MgZn$_5$O$_6$ (space group P2), neutral vacancy on the Zn sublattice (site 3 of 3), supercell size: 24 atoms, reference: pure elements; r2SCAN; E$_f$: 6.02 eV
Ta3WRu2 (space group P4/mmm), (101) surface, 6.0 Å film; r2SCAN; average nearest-neighbor distance: 2.589 Å; film thickness measured between the outermost atomic centers: 4.630 Å; shortest interatomic distance: 2.531 Å
Li2MgIn (space group Fm-3m), Ni substituting for Li, 1 in 16; HSE06; D(E) averaged from about 0.4 eV below to about 0.4 eV above E$_F$: 0.263 states/eV per atom
V$_2$O$_3$ (space group R$\bar{3}$), (11$\bar{2}$0) surface, thickness t = 7.2 Å; PBEsol; maximum atom-resolved spin moment: 1.454 μB
Mg$_2$Pt$_3$Al (space group Cmmm), Li-on-Mg substitution (site 3 of 3), site fraction 1/12; r2SCAN; lattice parameter a: 4.122 Å; b: 12.37 Å; c: 7.036 Å; avg. dopant–NN distance (12 neighbors): 2.809 Å; volume change per atom: -0.695 %
SrScPt2In (space group I-4m2), neutral C interstitial, 25-atom cell, from the pure elements; r²SCAN+SOC (remark: doubtful: it includes the strain energy of another functional's geometry); E$_f$: 1.63 eV
FePd8 (space group I4/mmm), (100) surface, 8.2 Å film; r²SCAN+rVV10; magnetic moment: 0.74 μB per atom
ordered Mg$_{0.5}$Hg$_{0.5}$O (space group R$\bar{3}$m); revPBE0; Hill-averaged shear modulus G$_H$: 30.41 GPa; Young's modulus (Voigt–Reuss–Hill average): 82.55 GPa; C11: 139.0 GPa; C12: 43.31 GPa; C13: 46.80 GPa; C33: 407.0 GPa
KCuTe (space group P$\bar{6}$m2); HSE06; enthalpy of formation: -0.75 eV per atom
RbAuSeS$_2$ (space group C2/c), (100) surface, thickness t = 12.1 Å; MS0 (remark: doubtful: it includes the strain energy of another functional's geometry); surface energy: 0.15 J/m2
Y$_3$Ru$_2$Zn (space group P4/mmm), (101) surface, thickness t = 12.9 Å; GAM; electron work function: 3.37 eV
Co$_2$B (space group I4/mcm); MACE-MPA-0 (machine-learned potential); cell volume per atom: 8.6 Å3/atom [measured: volume = 8.85 Å³/atom (diffraction)]
ordered HgS$_{0.25}$Se$_{0.5}$Te$_{0.25}$ (space group P1), neutral vacancy on the Se sublattice (site 1 of 2), supercell size: 32 atoms, reference: pure elements; MS1 (remark: doubtful: it includes the strain energy of another functional's geometry); E$_f$: 1.12 eV
GeTe, Se-on-Te substitution in a sheet, 11.1% Se substitution; HSE06 (remark: doubtful); IP: 5.84 eV
CaAg$_2$Se$_2$ (space group P$\bar{3}$m1); DSH; calculated largest gap near E$_F$: 1.669 eV; calculated highest occupied to lowest unoccupied eigenvalue gap: 1.669 eV
Nb$_2$Mo$_3$Si$_{10}$ (space group Fmmm), (010) surface, thickness t = 8.0 Å; HSE03; electron work function: 4.34 eV
Sn$_6$Ge$_5$Si (space group P3m1), Ga-on-Ge substitution (site 2 of 5), site fraction 1/15; LDA; D(E) averaged from about 0.4 eV below to about 0.4 eV above E$_F$: 0.129 states/eV per atom
Pd$_2$AsSe (space group P2$_1$/c), neutral Se self-interstitial, simulation box of 32 atoms; HSE12s; D(E) averaged from about 0.4 eV below to about 0.4 eV above E$_F$: 0.349 states/eV per atom
In$_5$AlAs$_3$Sb$_3$ (space group Amm2), neutral Al-on-Sb antisite (6-fold site), simulation box of 24 atoms; PBEsol; D(E) averaged from about 0.4 eV below to about 0.4 eV above E$_F$: 0.407 states/eV per atom
MgSc$_3$N (space group P1); HISS; D(E) averaged from about 0.4 eV below to about 0.4 eV above E$_F$: 0.591 states/eV per atom
Ti$_4$CSb$_2$P (space group P$\bar{3}$m1); r2SCAN; D(E) averaged from about 0.4 eV below to about 0.4 eV above E$_F$: 0.596 states/eV per atom
SrRhNiGa$_2$ (space group I$\bar{4}$m2), neutral C in an interstitial position, simulation box of 25 atoms; PBEsol; D(E) averaged from about 0.4 eV below to about 0.4 eV above E$_F$: 0.466 states/eV per atom
La$_4$MnOSe$_6$ (space group P6$_3$mc), S-on-Se substitution (5-fold site), site fraction 1/12; r2SCAN; calculated largest gap near E$_F$: 1.715 eV; calculated highest occupied to lowest unoccupied eigenvalue gap: 1.715 eV
HfNiGe (space group Pnma), (100) surface, thickness t = 12.9 Å; HSE06; electron work function: 4.57 eV
Sc$_3$Co$_2$In$_4$ (space group P$\bar{6}$), Rh-on-Co substitution (6-fold site), site fraction 1/6; MACE-MPA-0 (machine-learned potential); ΔE$_{sub}$: -1.17 eV
D03 Fe$_3$Si; TM; D(E) averaged from about 0.4 eV below to about 0.4 eV above E$_F$: 0.866 states/eV per atom; electron spin polarization in an energy window around E$_F$: 16.91 %; maximum atom-resolved spin moment: 2.462 μB [measured: ordered moment = 1.35 μB (DO3 ordered, for Fe, polarized neutron diffraction)]
SrHfZr$_2$N$_4$ (space group R3m), Pb-on-Zr substitution (site 2 of 2), site fraction 1/8; PBEsol; ΔE$_{sub}$: 6.83 eV
lithium niobate-type MgTiO$_3$, Ni-on-Ti substitution, site fraction 1/8; HSE06; lattice parameter a: 5.041 Å; c: 13.59 Å; avg. dopant–NN distance (3 neighbors): 1.864 Å; volume change per atom: -1.509 %
SrRhCoSi$_2$ (space group I$\bar{4}$m2), (100) surface, thickness t = 8.0 Å; r2SCAN; D(E) averaged from about 0.2 eV below to about 0.2 eV above E$_F$: 0.496 states/eV per atom
MgCd$_2$O$_3$ (space group Cmc2$_1$), (100) surface, thickness t = 5.3 Å; r²SCAN+D3(BJ); calculated minimum direct band gap: 1.744 eV
Cu$_2$MoSe$_4$ (space group I$\bar{4}$2m), nanosheet, 3 monolayers; HSE06; IP: 5.86 eV
Co$_2$AlSi$_2$ (space group P$\bar{3}$m1), Pd-on-Co substitution, site fraction 1/12; r2SCAN; D(E) averaged from about 0.4 eV below to about 0.4 eV above E$_F$: 0.272 states/eV per atom